Within GGA-PBEsol, ordered La$_{2}$Se$_{1.5}$S$_{1.5}$ (#6) (1 + 1 superlattice) is found to have a volume per atom of 27.7 Å³/atom.
A sheet of GaAlSeS was studied in HSE06+D3 (remark: doubtful), where its conduction band minimum below the vacuum level equals 3.20 eV.
Within HSE, copper germanium sulfide (#44) (remark: doubtful: it includes the strain energy of another functional's geometry) is found to have a formation energy from the elements of -0.41 eV atom⁻¹. When Cu2GeS3 (Cc) is measured, the formation enthalpy is -213.7 kJ/mol (298 K, EMF with Cu4RbCl3I2 solid electrolyte).
Nb2SnSiAs2 (P-4m2) (1 + 1 superlattice) was studied in r²SCAN, where its formation energy from the elements equals -0.37 eV atom⁻¹.
SrCdBiH (#129) was studied in PET-OMAD-S (machine-learned potential), where its compression modulus equals 37 GPa.
K$_{2}$ScInO$_{4}$ (#164) (1 + 1 superlattice) was studied in HSE, where its R at 589 nm equals 8.597 %, its index of refraction at 589 nm equals 1.830, its optical extinction coefficient at a wavelength of 589 nm equals 0.000, its index of refraction at 193 nm equals 2.337 and its optical extinction coefficient at a wavelength of 193 nm equals 0.350.
Within GGA-PBEsol, delafossite CuAlO2 (R-3m) is found to have a formation energy from the elements of -2.16 eV atom⁻¹.
IrCoSi (#129) was studied in r²SCAN (remark: doubtful: a missing or small moment may come from starting with too little spin, or none), where its R at 589 nm equals 48.92 %, its index of refraction at 589 nm equals 3.435, its index of refraction at 193 nm equals 2.091 and its optical extinction coefficient at a wavelength of 193 nm equals 2.186.
Within TASK, a 2D sheet of SnZnS$_{2}$ (two layers, parallel, S over S) (remark: doubtful) is found to have an E$_{vac}$ − E$_{F}$ of 2.54 eV.
Within HSE, ZrNbCN (#51) is found to have a formation energy from the elements of -1.16 eV atom⁻¹.
MoPt (Pmma) was studied in DFT-LDA, where its density of states within about 0.4 eV of the Fermi energy equals 0.703 states/eV per atom.
Within WC, L12 FePt$_{3}$ (#221) (remark: not the ground state) is found to have a density of states within about 0.4 eV of the Fermi energy of 1.069 states/eV per atom, a spin polarisation near the Fermi level of -39.30 % and a max. atomic spin moment m$_{s}$ of 3.301 Bohr magnetons. When it is measured, the ordered moment is 3.3 μB (for Fe).